trigonal ordered Sc$_{0.5}$Ga$_{0.5}$N [No. 156], at 10 GPa | PBEsol | cell volume per atom: 12.1 A^3/atom
TaC [P-62m] | PBEsol | cell volume per atom: 11.9 A^3/atom [measured: TaC (Fm-3m): volume = 11.04 Å³/atom (diffraction)]
cubic V [No. 229] | LDA | cell volume per atom: 12.5 A^3/atom [measured: volume = 13.94 Å³/atom (diffraction)]
3C-SiC [No. 216], -1% uniaxial strain along [001] | PET-OMAD-S (machine-learned potential) | cell volume per atom: 10.3 A^3/atom [measured: unstrained SiC (F-43m): volume = 10.35 Å³/atom (diffraction)]
rock salt SnTe [No. 225], at 3 GPa | r2SCAN+SOC | cell volume per atom: 30.4 A^3/atom [measured: SnTe (Fm-3m) at ambient pressure: volume = 31.45 Å³/atom (diffraction)]
KYS2 [R-3m], +0.75% biaxial strain in the (0001) plane | PW91 | cell volume per atom: 26.4 A^3/atom [measured: unstrained KYS2 (R-3m): volume = 25.54 Å³/atom (293 K, diffraction)]
Ag [Fm-3m], -0.75% biaxial strain in the (001) plane | SCC-DFTB (tight binding) | cell volume per atom: 19.2 A^3/atom [measured: unstrained Ag (Fm-3m): volume = 17.06 Å³/atom (diffraction)]
antifluorite Li2Se [Fm-3m] | r2SCAN | cell volume per atom: 17.9 A^3/atom [measured: volume = 18.05 Å³/atom (diffraction)]
L12 Ni$_3$Sn [No. 221] | PBEsol | cell volume per atom: 12.4 A^3/atom [measured: volume = 13.03 Å³/atom (diffraction)]
vacancy-ordered double perovskite Rb$_2$SnCl$_6$ | PBEsol | cell volume per atom: 28.5 A^3/atom [measured: volume = 28.94 Å³/atom (diffraction)]
cubic Ta$_6$SnSb [No. 200] | PBEsol | cell volume per atom: 18.1 A^3/atom
rock-salt MgSe [Fm-3m] | PET-MAD-S 1.6 (machine-learned potential) | cell volume per atom: 20.5 A^3/atom
hexagonal close-packed Os, -0.8% biaxial strain in the (0001) plane | PBEsol | cell volume per atom: 13.7 A^3/atom [measured: unstrained Os (P63/mmc): volume = 13.98 Å³/atom (diffraction)]
tetragonal MoPdSi$_2$ [No. 123] | PBEsol | cell volume per atom: 13.7 A^3/atom
cubic Cu$_2$O [No. 224], at 20 GPa | r2SCAN | cell volume per atom: 11.4 A^3/atom [measured: Cu2O (Pn-3m) at ambient pressure: volume = 12.97 Å³/atom (diffraction)]
cubic ZnS, -1.5% biaxial strain in the (001) plane | TPSS | cell volume per atom: 19.5 A^3/atom [measured: unstrained ZnS (F-43m): volume = 19.78 Å³/atom (diffraction)]